formula & space group & system & functional & remark & theoretical smallest direct gap [eV] & lab value \\
\hline
ordered Ba$_{0.5}$Sr$_{0.5}$WO$_{4}$ & I$\bar{4}$ & biaxially strained by +1.5% in the (001) plane & HSE06 & - & 5.913 & - \\
chalcopyrite CuGaTe$_{2}$ & I$\bar{4}$2d & - & PBE+D3 & doubtful: the gap is so narrow that the bands may be crossed or inverted & 0.119 & band gap = 1.23 eV (chalcopyrite) \\
ZrO2 & P42/nmc & +3.6% uniaxial strain along [110], other dimensions held & HSE06 & - & 5.472 & ZrO2 (tetragonal, P42/nmc): smallest direct gap = 5.87 eV (film, nanostructure, 5 nm layers in Al2O3 nanolaminate, Al2O3 absorption subtracted, optical transmission and reflection) \\
cubic SrZrO3 & Pm-3m & at 6 GPa & revPBE & - & 3.706 & - \\
ordered CdS$_{0.6}$Se$_{0.4}$ & R3m & biaxially strained by +3% in the (0001) plane & AM05 & - & 0.657 & - \\
MgGeN$_{2}$ & P3m1 & uniaxial strain ε = +1.5% along [0001] & TPSS & - & 0.208 & MgGeN2 (Pna21): band gap = 4.28 eV (film, optical transmittance) \\
BaPbSn$_{2}$O$_{6}$ & Amm2 & - & PBE0 & - & 3.633 & - \\
wolframite-type FeWO$_{4}$ & - & spin-unpolarized & r²SCAN & doubtful: the gap is so narrow that the bands may be crossed or inverted & 0.213 & - \\
NaNbO$_{3}$ & P4mm & - & GW (G₀W₀@PBE) & - & 3.944 & NaNbO3 (Pbcm): smallest direct gap = 4.45 eV (295 K, spectroscopic ellipsometry) \\
ordered Cd$_{0.5}$Hg$_{0.5}$S$_{0.5}$Se$_{0.5}$ & R3m & biaxially strained by -2% in the (0001) plane & SCAN & doubtful: the gap is so narrow that the bands may be crossed or inverted & 0.066 & - \\
InAlAs2 & P3m1 & - & HSE06@PBE & - & 1.258 & - \\
Ba$_{2}$SnTiO$_{6}$ & P4/mmm & - & PBE0 & - & 4.193 & - \\
GaAlO$_{3}$ & R$\bar{3}$c & using the InAlO$_{3}$ cell parameters & LDA & - & 1.982 & GaAlO3 (alloy, R-3c): band gap = 6.45 eV (film, XPS energy-loss onset) \\
CaMgC$_{2}$O$_{6}$ & R$\bar{3}$ & using the CaCdC$_{2}$O$_{6}$ cell parameters & PBE0@PBE & - & 8.307 & - \\
Bi2Te2Se & - & sheet & PBE0@PBE & - & 2.257 & - \\
ordered GeS$_{0.25}$Se$_{0.25}$Te$_{0.5}$ & Pm & - & PBEsol0 & - & 1.514 & - \\
MgSn3O4 & - & sheet & PBEsol+U & - & 2.745 & - \\
Ga4TeSe3 & P3m1 & - & HSE06@PBE & - & 1.075 & - \\
ordered Sn$_{0.5}$Ge$_{0.5}$O$_{2}$ & Pmn2$_{1}$ & uniaxial strain ε = -2% along [100] & PBEsol & - & 1.113 & - \\
ordered MgSn$_{0.5}$Ge$_{0.5}$O$_{3}$ & R3 & - & GW (G₀W₀@PBEsol) & - & 4.992 & - \\
low clinoenstatite MgSiO$_{3}$ & - & - & HSE06@PBE & - & 6.498 & MgSiO3 (enstatite, Pbca): band gap = 8.8 eV (300 K, normal-incidence specular reflectance) \\
tetragonal PbTiO$_{3}$ & P4mm & - & WC & - & 2.222 & - \\
ordered Ba$_{0.5}$Sr$_{0.5}$ZrO$_{3}$ & Amm2 & biaxially strained by +2.4% in the (001) plane & PBEsol & - & 3.215 & - \\
MgSnO$_{2}$ & P4mm & P = 2 GPa & HSE06@PBE & - & 2.817 & - \\
Ge$_{2}$Sb$_{2}$Se$_{5}$ & Cm & - & HSE06 & - & 0.413 & - \\
ordered KTa$_{0.5}$Nb$_{0.5}$O$_{3}$ & P4mm & biaxially strained by +0.8% in the (001) plane & HSE06@PBE & - & 4.186 & - \\
Rb$_{2}$Pt$_{3}$S$_{4}$ & Fmmm & using the Rb$_{2}$Ni$_{3}$S$_{4}$ cell parameters & HSE06 & - & 1.936 & - \\
ordered BaHf$_{0.5}$Zr$_{0.5}$O$_{3}$ & P4/mmm & P = 4.5 GPa & LDA & - & 3.429 & - \\
CuAu-ordered Ga$_{0.5}$Al$_{0.5}$N & - & P = 12 GPa & PBEsol & - & 3.205 & - \\
Cd3F2Br2Cl2 & Fmmm & +1% uniaxial strain along [001] & LDA & - & 2.183 & - \\
GeSn$_{2}$N$_{4}$ & Pm & - & HSE06@PBE & - & 1.666 & - \\
GeSiO4 & P-6m2 & at 8 GPa & PBE0 & - & 7.458 & - \\